Q: What does PET-OMAD-S (machine-learned potential) give for cubic NbC?
A: The formation energy is -0.63 eV per atom.
As measured, it has a formation enthalpy of -141 kJ/mol.

Task: estimate the AM05 result for trigonal Co6 Fe3 Ge1 Si2 in P-3m1 (remark: doubtful: it includes the strain energy of another functional's geometry).
Answer: formation energy -0.35 eV per atom